KHg(OCN)3 (Pnma): theory against experiment

Volume
- measured: 16.33 Å³/atom (diffraction)
- calculated, r2SCAN+rVV10: 15.58 Å³/atom
- calculated, r2SCAN: 16.34 Å³/atom
- calculated, HSE06: 17.55 Å³/atom